Calculations on WMoCoAl in F-43m with DFT (PBEsol) yield an elastic constant C44 of 96.34 GPa, a Poisson's ratio (Hill average) of 0.322, a longitudinal speed of sound in a polycrystal of 5.768 km/s, a transverse speed of sound in a polycrystal of 2.958 km/s and an elastic Debye temperature of 411.7 K. With DFT-LDA, we obtain for B2 CuPd (16 GPa) (remark: without LO-TO splitting) a top optical phonon of 264 cm-1. Calculations on BaCdO6Se2 in #148 (lattice fixed to that of BaSrSe2O6) with SevenNet-0+D3(BJ) (machine-learned potential) (remark: without LO-TO splitting) yield a top optical phonon of 749 cm-1. With DFT (r2SCAN), we obtain for MgLuCu3Ag in R3m (remark: without LO-TO splitting) a top optical phonon of 270 cm-1. With rev-vdW-DF2, we obtain for Re2S2SeTe in #156 an energy of formation of -0.1 eV/atom. With DFT (r2SCAN), we obtain for WTiMo2S8 in P-6m2 a density of states within about 0.4 eV of the Fermi level of 0.137 states/eV per atom. Calculations on BKLi2P2 in #139 with DFT (PBEsol) (remark: without LO-TO splitting) yield a top optical phonon of 1132 cm-1. With DFT (PBEsol), we obtain for CsNa2CuO2 in I4/mmm (remark: doubtful) a lattice constant c of 9.805 Å. With r2SCAN+D3(BJ), we obtain for MgGa2SnO6 in R3 an energy of formation of -2.2 eV/atom. With DFT (PBEsol), we obtain for AlInMgTe4 in #82 a static permittivity of 11. With r2SCAN+SOC, we obtain for CaGa2Pd2Sr in #164 an energy of formation of -0.7 eV/atom. With r2SCAN+D3(BJ), we obtain for In3Te4 in R-3m a density of states within about 0.2 eV of the Fermi level of 0.202 states/eV per atom. As measured, Cl4HgK2 (Pnma) has a volume of 30.60 Å³/atom (diffraction). With PET-OMat-S+D3(BJ) (machine-learned potential), we obtain for Cl4HgK2 in #12 a volume of 29 Å³/atom. Calculations on TaTiW4 in #65 with optB86b-vdW yield an energy of formation of -0.1 eV/atom. Experimentally, In2S3 (tetragonal defect spinel, I41/amd) has a highest zone-centre phonon of 367 cm⁻¹ (Raman scattering). With DFT (PBEsol), we obtain for In2S3 (indium sulfide) in #60 (remark: without LO-TO splitting) a top optical phonon of 349 cm-1. Calculations on MgNOY in #123 with MACE-MPA-0 (machine-learned potential) yield a shear modulus (Hill average) of 114.3 GPa, a Young's modulus (Hill average) of 275.4 GPa, an elastic constant C11 of 284.5 GPa, an elastic constant C12 of 49.75 GPa, an elastic constant C13 of 91.68 GPa and an elastic constant C33 of 394.2 GPa. Calculations on SnGeSSe in R3m (at 0.5 GPa) with DFT (r2SCAN) yield a change in volume of -1.873 %. Calculations on CaTa2O6 in C2/m with SevenNet-l3i5 (machine-learned potential) yield a lowest optical phonon at the zone centre (negative if imaginary) of 104.3 cm⁻¹. With hybrid DFT (HSE06), we obtain for ordered Sn0.1Si0.3Ge0.6 in #8 (8 GPa) (remark: without LO-TO splitting) a top optical phonon of 449 cm-1. With optB86b-vdW, we obtain for Ge3Mn2Pd2SiSr2 in #5 (remark: doubtful: it includes the strain energy of another functional's geometry) an energy of mixing from SrPdMnGe2 and SrPdMnSi2 in the I-4m2 structure of -0.052 meV/atom. With SCAN+rVV10, we obtain for Ag3Pt in #123 a density of states within about 0.2 eV of the Fermi level of 0.354 states/eV per atom and a mean Fermi velocity of 8.986 10⁵ m/s. With hybrid DFT (HSE06), we obtain for C2GeHf4S in #187 a theoretical band gap of 0.0 eV. Calculations on MgMnPt2 in #47 with OFR2 yield a density of states within about 0.4 eV of the Fermi level of 0.337 states/eV per atom and a largest spin moment on one atom of 3.968 μB. With DFT (PBEsol), we obtain for A15 Mo3Sn in Pm-3n (-2% biaxial strain in the (001) plane) a lowest optical phonon at the zone centre (negative if imaginary) of 104.3 cm⁻¹.